Relaxed structures from a DFT study of Bi on Ga's site in GaSb (F-43m)

They can include metastable forms and reference structures, such as a clean host or a free molecule. Learned potentials proposed many of the starting structures, and made any amorphous part.

A periodic cell (BiGa26Sb27, charge -1, net moment 1 μB), relaxed in DD-RSH-CAM:
54
Lattice="9.157 0 -9.157 0 9.157 -9.157 9.157 9.157 0" pbc="T T T"
Bi 9.877 9.256 -17.612
Sb 13.812 13.8 -16.843
Sb 16.746 16.795 -16.703
Sb 11.378 11.551 -16.097
Ga 15.194 12.164 -15.267
Ga 12.176 15.196 -15.289
Ga 18.237 15.214 -15.214
Sb 13.71 10.562 -13.761
Sb 13.712 16.73 -13.761
Sb 10.619 7.618 -13.732
Sb 7.57 10.676 -13.746
Sb 16.756 13.639 -13.712
Sb 10.621 13.795 -13.656
Ga 12.201 12.162 -12.277
Ga 12.189 6.133 -12.225
Ga 9.121 9.167 -12.21
Ga 15.311 9.214 -12.157
Ga 15.252 15.212 -12.218
Ga 18.255 12.118 -12.15
Sb 10.646 4.595 -10.741
Sb 7.609 7.615 -10.703
Sb 13.734 7.656 -10.705
Sb 4.572 10.676 -10.743
Sb 10.663 10.692 -10.694
Sb 13.762 13.633 -10.716
Sb 7.616 13.759 -10.69
Sb 10.783 16.78 -10.73
Sb 16.949 10.512 -10.518
Ga 9.146 6.098 -9.166
Ga 6.104 9.166 -9.188
Ga 12.193 9.152 -9.169
Ga 15.318 12.115 -9.211
Ga 9.149 12.228 -9.163
Ga 12.265 15.204 -9.229
Sb 7.571 4.596 -7.667
Sb 4.584 7.615 -7.69
Sb 10.656 13.798 -7.655
Sb 10.674 7.622 -7.637
Sb 7.62 10.693 -7.646
Sb 13.708 10.703 -7.648
Ga 2.922 9.06 -6.236
Ga 9.04 3.146 -6.052
Ga 6.09 6.13 -6.12
Ga 15.181 9.147 -6.099
Ga 9.143 9.151 -6.116
Ga 12.171 12.241 -6.139
Sb 4.549 4.606 -4.605
Sb 7.608 7.655 -4.574
Sb 10.663 10.703 -4.6
Ga 6.081 3.08 -3.078
Ga 12.219 9.147 -3.134
Ga 9.123 6.176 -3
Ga 3.111 3.149 -0.118
Ga 6.153 6.181 -0.027

A periodic cell (BiGa26Sb27, charge -2), relaxed in DD-RSH-CAM:
54
Lattice="9.157 0 -9.157 0 9.157 -9.157 9.157 9.157 0" pbc="T T T"
Ga 15.174 15.281 -18.196
Sb 10.585 10.492 -16.953
Sb 13.638 13.681 -16.764
Sb 16.707 16.789 -16.666
Ga 12.209 9.251 -15.243
Ga 15.225 12.227 -15.214
Ga 12.138 15.226 -15.209
Ga 9.045 6.098 -15.14
Sb 10.54 13.646 -13.801
Sb 13.772 16.823 -13.84
Sb 10.661 7.68 -13.736
Sb 7.607 10.727 -13.719
Sb 13.714 10.728 -13.648
Sb 16.714 13.718 -13.61
Ga 12.197 6.183 -12.176
Ga 9.143 9.198 -12.184
Ga 12.205 12.335 -12.175
Ga 15.137 15.272 -12.152
Ga 15.325 9.304 -12.085
Ga 18.208 12.166 -12.09
Sb 11.583 16.143 -11.619
Sb 10.657 4.607 -10.69
Sb 7.604 7.641 -10.69
Sb 10.675 10.744 -10.668
Sb 4.602 10.761 -10.707
Sb 13.745 7.692 -10.641
Sb 7.635 13.854 -10.597
Sb 13.681 13.793 -10.502
Sb 17.016 10.508 -10.427
Bi 9.721 17.227 -9.38
Ga 15.289 12.126 -9.316
Ga 12.125 3.006 -9.167
Ga 6.089 9.182 -9.167
Ga 9.116 6.102 -9.135
Ga 12.179 9.194 -9.122
Ga 9.149 12.249 -9.117
Ga 2.863 6.334 -9.034
Sb 7.579 4.526 -7.667
Sb 13.714 10.772 -7.651
Sb 10.658 7.636 -7.613
Sb 4.594 7.687 -7.576
Sb 7.599 10.718 -7.617
Sb 10.613 13.809 -7.558
Ga 9.144 2.93 -6.234
Ga 6.08 0.099 -6.138
Ga 3.046 3.134 -6.108
Ga 6.154 6.121 -6.106
Ga 9.15 9.189 -6.092
Sb 4.573 4.658 -4.561
Sb 10.612 10.828 -4.609
Sb 7.589 7.722 -4.541
Ga 3.112 0.203 -3.226
Ga 6.147 3.171 -3.031
Ga 9.134 6.221 -3.03

A periodic cell (BiGa26Sb27, charge -2), relaxed in HSE06:
54
Lattice="9.157 0 -9.157 0 9.157 -9.157 9.157 9.157 0" pbc="T T T"
Ga 15.214 15.282 -18.241
Sb 10.677 10.585 -16.86
Sb 13.68 13.707 -16.784
Sb 16.716 16.763 -16.665
Ga 12.248 9.229 -15.212
Ga 15.23 12.228 -15.217
Ga 18.216 15.239 -15.149
Sb 10.595 13.618 -13.838
Sb 13.732 16.83 -13.815
Sb 10.667 7.668 -13.737
Sb 7.601 10.698 -13.74
Sb 13.741 10.722 -13.639
Sb 16.703 13.74 -13.62
Ga 12.201 6.163 -12.18
Ga 9.145 9.189 -12.193
Ga 12.216 12.309 -12.169
Ga 15.12 15.272 -12.153
Ga 15.343 9.295 -12.069
Ga 18.179 12.182 -12.104
Sb 11.478 16.186 -11.551
Sb 10.648 4.604 -10.697
Sb 7.597 7.641 -10.698
Sb 4.585 10.738 -10.72
Sb 10.674 10.73 -10.671
Sb 13.742 7.687 -10.649
Sb 7.649 13.829 -10.643
Sb 13.637 13.821 -10.509
Sb 16.978 10.574 -10.426
Ga 15.247 12.169 -9.327
Ga 12.161 3.042 -9.181
Ga 6.087 9.181 -9.169
Bi 9.81 17.376 -9.229
Ga 9.116 6.109 -9.144
Ga 12.186 9.192 -9.121
Ga 9.15 12.247 -9.126
Ga 2.81 6.353 -8.986
Sb 7.566 4.546 -7.678
Sb 10.653 7.641 -7.62
Sb 4.6 7.678 -7.581
Sb 7.597 10.717 -7.625
Sb 13.73 10.757 -7.65
Sb 10.619 13.774 -7.544
Ga 9.107 2.958 -6.226
Ga 3.046 3.097 -6.103
Ga 6.146 6.124 -6.1
Ga 12.158 6.077 -6.085
Ga 9.139 9.187 -6.093
Ga 15.222 9.202 -6.138
Sb 4.575 4.636 -4.566
Sb 10.594 10.825 -4.602
Sb 7.592 7.711 -4.537
Ga 3.065 0.183 -3.222
Ga 9.149 6.12 -3.138
Ga 6.142 3.136 -3.041

A periodic cell (BiGa26Sb27), relaxed in DD-RSH-CAM:
54
Lattice="9.157 0 -9.157 0 9.157 -9.157 9.157 9.157 0" pbc="T T T"
Bi 9.569 9.496 -17.931
Sb 13.783 13.773 -16.838
Sb 16.755 16.794 -16.738
Sb 11.361 11.415 -16.116
Sb 16.763 13.71 -13.761
Sb 13.708 16.739 -13.771
Sb 10.66 7.612 -13.744
Sb 13.798 10.617 -13.682
Sb 7.577 10.654 -13.733
Sb 10.627 13.771 -13.699
Ga 12.188 12.175 -12.264
Ga 9.139 9.146 -12.217
Ga 15.252 15.241 -12.228
Sb 10.663 4.593 -10.711
Sb 7.614 7.613 -10.7
Sb 13.73 7.615 -10.678
Sb 4.576 10.647 -10.73
Sb 10.67 10.676 -10.703
Sb 16.796 10.699 -10.673
Sb 7.623 13.737 -10.686
Sb 13.712 13.706 -10.727
Sb 10.731 16.78 -10.73
Ga 9.139 6.099 -9.162
Ga 6.096 9.14 -9.171
Ga 12.192 9.143 -9.171
Ga 9.147 12.197 -9.168
Ga 15.229 12.206 -9.172
Ga 12.209 15.226 -9.19
Sb 4.568 7.601 -7.662
Sb 7.584 4.591 -7.649
Sb 10.672 7.621 -7.641
Sb 7.618 10.673 -7.647
Sb 13.713 10.673 -7.644
Sb 10.671 13.735 -7.647
Ga 9.042 3.092 -6.057
Ga 12.182 6.048 -6.137
Ga 6.074 6.095 -6.103
Ga 3.08 9.084 -6.086
Ga 9.142 9.142 -6.119
Ga 15.21 9.138 -6.1
Ga 6.067 12.179 -6.125
Ga 12.188 12.195 -6.112
Ga 9.139 15.238 -6.106
Sb 4.559 4.562 -4.582
Sb 7.628 7.609 -4.592
Sb 10.665 10.669 -4.591
Ga 6.091 3.043 -3.052
Ga 3.045 6.102 -3.063
Ga 12.219 9.127 -3.108
Ga 9.144 12.21 -3.072
Ga 9.129 6.124 -3.016
Ga 6.15 9.096 -3.01
Ga 3.11 3.097 -0.103
Ga 6.152 6.136 -0.017

A periodic cell (BiGa26Sb27), relaxed in r2SCAN+rVV10 with forces of up to 0.10 eV/Å left:
54
Lattice="9.157 0 -9.157 0 9.157 -9.157 9.157 9.157 0" pbc="T T T"
Bi 9.543 9.477 -17.959
Sb 13.783 13.773 -16.828
Sb 16.732 16.772 -16.716
Sb 11.323 11.374 -16.16
Sb 16.768 13.713 -13.756
Sb 13.711 16.746 -13.765
Sb 10.66 7.613 -13.742
Sb 13.795 10.627 -13.686
Sb 7.578 10.657 -13.731
Sb 10.635 13.769 -13.704
Ga 12.192 12.181 -12.255
Ga 9.139 9.147 -12.218
Ga 15.256 15.246 -12.227
Sb 10.752 16.757 -10.753
Sb 10.666 4.593 -10.708
Sb 7.617 7.615 -10.697
Sb 13.731 7.616 -10.676
Sb 4.577 10.652 -10.726
Sb 10.67 10.677 -10.704
Sb 16.768 10.72 -10.699
Sb 7.627 13.737 -10.685
Sb 13.718 13.711 -10.726
Ga 9.139 6.097 -9.16
Ga 6.095 9.14 -9.17
Ga 12.193 9.146 -9.17
Ga 9.149 12.197 -9.167
Ga 15.224 12.21 -9.169
Ga 12.216 15.224 -9.187
Ga 6.146 15.283 -9.171
Sb 4.569 7.602 -7.657
Sb 7.588 4.587 -7.645
Sb 10.672 7.623 -7.643
Sb 7.618 10.672 -7.649
Sb 13.713 10.673 -7.64
Sb 10.672 13.736 -7.647
Ga 6.076 6.093 -6.101
Ga 12.186 6.061 -6.134
Ga 3.086 9.089 -6.077
Ga 9.143 9.143 -6.119
Ga 15.21 9.139 -6.092
Ga 6.078 12.184 -6.123
Ga 12.191 12.2 -6.11
Ga 9.142 15.235 -6.1
Ga 9.05 3.096 -6.049
Sb 4.56 4.565 -4.578
Sb 7.63 7.61 -4.59
Sb 10.668 10.67 -4.593
Ga 3.043 6.104 -3.06
Ga 12.223 9.131 -3.107
Ga 9.147 12.213 -3.073
Ga 6.092 3.043 -3.05
Ga 9.132 6.115 -3.025
Ga 6.137 9.097 -3.022
Ga 3.12 3.108 -0.099
